Q: What does PET-OMat-S (machine-learned potential) give for NbTa₃ in #63?
A: The formation energy per atom is 0.0 eV per atom.

Task: estimate the HSE06+D3(BJ) result for C₁₀H₁₀Cl₄N₂Pt in #12 (at 1.5 GPa) (remark: doubtful).
Answer: mh* (harmonic average over directions) 4.715 m₀

Q: What does PBEsol+DMFT give for MoTe₈VW₂ in #156 ((0001) in-plane biaxial strain of +1.5%)?
A: The long-time d-shell moment in the paramagnet (maximum over sites) is 0.818 μB, the max. instantaneous d moment is 2.030 μB and the effective mass enhancement is 1.706.

Task: estimate the r2SCAN+D3(BJ) result for Cl₂FLa in #194.
Answer: theoretical smallest valence-to-conduction band gap at the same k-point 4.840 eV

Task: estimate the TASK result for alpha-OPb (+4.5% [100]/[001] shear strain).
Answer: mh* (harmonic average over directions) 2.570 m₀

Q: What does DFT-PBEsol give for Be₂Se₃Te₂Zn₃ in #160?
A: The formation energy per atom is -0.5 eV per atom.

Task: estimate the DFT-PBEsol result for In2AlAs3 in P-3m1.
Answer: mean atomic volume 21 Å³/atom

Q: What does DFT (r2SCAN) give for Ag₆CaLa₂ in #191 (-0.8% uniaxial deformation along [112̄0])?
A: The theoretical energy gap is 0.0 eV.

Q: What does DFT (r2SCAN) give for InRu₂Y₃ in #123?
A: The compression modulus is 90 GPa.

Task: estimate the r2SCAN+D3(BJ) result for CNb₂Se₂ in #166 ((0001) in-plane biaxial strain of -2%).
Answer: strain along the (0001) plane normal 1.535 %

Task: estimate the DFT-PBEsol result for CuKS in #63.
Answer: theoretical smallest valence-to-conduction band gap at the same k-point 0.483 eV

Q: What does PBEsol+DMFT give for PdHF6 in C2/m (-0.75% biaxial strain in the (001) plane)?
A: The long-time d-shell moment in the paramagnet (maximum over sites) is 0.582 μB and the max. instantaneous d moment is 1.328 μB.

Q: What does hybrid DFT (HSE06) give for AgNi₃Sn₃ in #8?
A: The DOS within ~0.2 eV of EF is 0.362 states/eV per atom.

Q: What does hybrid DFT (HSE06) give for Nb3P4 in Immm (remark: without LO-TO splitting)?
A: The highest optical phonon frequency at Γ is 705 cm-1.

Q: What does hybrid DFT (HSE06) give for KScTe2 in R-3m?
A: The lowest optical phonon frequency at Γ (imaginary shown as negative) is 92.00 cm-1.

Task: estimate the hybrid DFT (HSE06) result for LN-type O₃SnZn (+3.6% uniaxial deformation along [11̄00]).
Answer: a-axis lattice constant 5.400 Å, c-axis length 13.91 Å, density ρ 6.751 g/cm³, mean NN distance 2.016 Å, smallest first-neighbour distance of tin 2.026 Å and maximum distance from Sn to its first-shell neighbors 2.135 Å
Experiment gives unstrained O3SnZn (R3c) a = 5.262, c = 14.003 Å (powder).

Q: What does PET-OMAD-S (machine-learned potential) give for Al₄As₃B₂N₂P in #1 (at 10 GPa)?
A: The mean atomic volume is 14 Å³/atom.

Task: estimate the HSE06+BSE result for C₂ClNO in #2 (at 1 GPa).
Answer: binding energy Eb of the lowest-energy direct exciton 3.678 eV and energy of the lowest optically active exciton 3.612 eV

Q: What does DFT-PBEsol give for C₃GaTi₄ in #194 (biaxially strained by +2% in the (0001) plane, cell otherwise fixed)?
A: The DOS within ~0.4 eV of EF is 0.268 states/eV per atom, the strain energy Es is 13.70 meV per atom and the mean in-plane stress (negative in compression) is 9.139 GPa.

Task: estimate the SCAN result for TaSi5C6 in P-4m2.
Answer: DOS within ~0.4 eV of EF 0.198 states/eV per atom

Task: estimate the hybrid DFT (HSE06) result for Bi₄CrTe₇ in #12 ((010) in-plane biaxial strain of +1.6%).
Answer: theoretical energy gap 0.0 eV

Q: What does RS-DDH give for M'-LuO₄Ta ((010) in-plane biaxial strain of +1.5%)?
A: The threshold energy for strong absorption (10 per micrometer) is 6.502 eV, the reflectivity at 589 nm is 11.94 %, the refractive index at 589 nm is 2.056, the extinction coefficient k at 589 nm is 0.000, the refractive index at 193 nm is 2.828 and the extinction coefficient k at 193 nm is 0.077.

Q: What does rVV10 give for C₆I₆ in #14 ((001) in-plane biaxial strain of -0.75%)?
A: The average electron effective mass is 0.58 m₀.

Q: What does DFT (r2SCAN) give for NbO₆Pb₂Y in #12 (keeping the Pb₂LaNbO₆ lattice)?
A: The median optical excitation energy is 6.167 eV.

Task: estimate the HISS result for 2H-NbSe₂ (+1.5% uniaxial deformation along [11̄00]).
Answer: theoretical energy gap 0.0 eV
Experimentally, unstrained NbSe2 (P63/mmc) has a band gap of 0 eV (a metal, no gap).

Q: What does MACE-MPA-0 (machine-learned potential) give for CrCuSe₄Sn in #74?
A: The mean atomic volume is 22 Å³/atom.

Task: estimate the DFT-PBEsol result for Hf5Te4 in I4/m (+4.5% shear strain between [001] and [100]).
Answer: DOS within ~0.2 eV of EF 0.528 states/eV per atom, strain energy Es 8.778 meV per atom and shear stress 2.658 GPa

Task: estimate the MACE-MPA-0 (machine-learned potential) result for C₅Ca₄FeNi₂ in #12 ((001) in-plane biaxial strain of -1.5%) (remark: not the ground state).
Answer: mean atomic volume 16 Å³/atom

Task: estimate the hybrid DFT (HSE06) result for Zn2GaPN4 in I-4.
Answer: theoretical smallest valence-to-conduction band gap at the same k-point 4.461 eV

Q: What does HSE06+D3(BJ) give for C5H5ClIAs in P21/m?
A: The theoretical smallest valence-to-conduction band gap at the same k-point is 3.256 eV.

Task: estimate the DFT-PBEsol result for Fe₂Si in #164 (ISPIN = 1).
Answer: DOS within ~0.4 eV of EF 1.542 states/eV per atom and ΔE relative to the FM-initialized calculation 197.2 meV per Fe atom

Q: What does DFT-PBEsol give for Ag₃Pd₅ in #12 (ordering with C2/m symmetry, 46% of pairs unlike)?
A: The mean atomic volume is 15 Å³/atom.